According to SOGGA, NiAgCu2 [P2/m] (under biaxial strain of +2% in the (100) plane) has a volume of 12.6 Å³ per atom. At the vdW-DF-C09 level, CaInAlF6 [P312] shows a volume of 16.5 Å³ per atom. At the DFT (r2SCAN) level, CoAuInSb [P2/m] shows a volume of 19.7 Å³ per atom. At the MACE-MPA-0 (machine-learned potential) level, Fe2Pt3Mn2 [C2/m] (remark: not the ground state) shows a volume of 14.2 Å³ per atom. At the DFT (PBEsol) level, MgZn2O3 [P-3m1] (under biaxial strain of +0.8% in the (0001) plane) shows a volume of 9.7 Å³ per atom. According to DFT (r2SCAN), Mg3Cd2ZnTe6 [P-4m2] ([001] axis strained uniaxially by +1.5%) has a volume of 33.4 Å³ per atom. At the DFT (r2SCAN) level, Mg4Au3Sn [R-3m] shows a volume of 18.7 Å³ per atom. At the PET-OMat-S (machine-learned potential) level, YFeC2 [Cc] shows a volume of 12.2 Å³ per atom. According to HSE12s, TaZnAl2 [I4/mmm] has a volume of 15.8 Å³ per atom. According to DFT (r2SCAN), Al3GaBP5 [Cm] ([001] axis strained uniaxially by +2%) has a volume of 18.6 Å³ per atom. According to r2SCAN+rVV10, Mo3VSe3Te5 [P3m1] has a volume of 23.8 Å³ per atom. According to DFT (PBEsol), Cs4Hg2AsSb [Amm2] has a volume of 43.7 Å³ per atom. At the DFT (PBEsol) level, KTaF6 (potassium hexafluorotantalate) [R-3m] shows a volume of 17.4 Å³ per atom. At the MACE-MPA-0+D3(BJ) (machine-learned potential) level, MgGeO3 [P21/m] shows a volume of 12.3 Å³ per atom. When MgGeO3 (C2/c) is measured, the volume is 10.88 Å³/atom (293 K, diffraction). At the PET-OMAD-S (machine-learned potential) level, BaYAg4 [F-43m] shows a volume of 22.5 Å³ per atom. At the DFT (PBEsol) level, LaIrAg [Imma] shows a volume of 19.8 Å³ per atom.